Cu2 Fe1 Sn4 (space group I4/mmm)
functional: r2SCAN+rVV10
volume: 18.4 Å³ per atom

hexagonal LiIO3, +1.6% biaxial strain in the (0001) plane
functional: r2SCAN+SOC
theoretical band gap: 4.27 eV
observed: unstrained LiIO3 (P63): band gap = 4.37 eV (room-temperature experimental gap)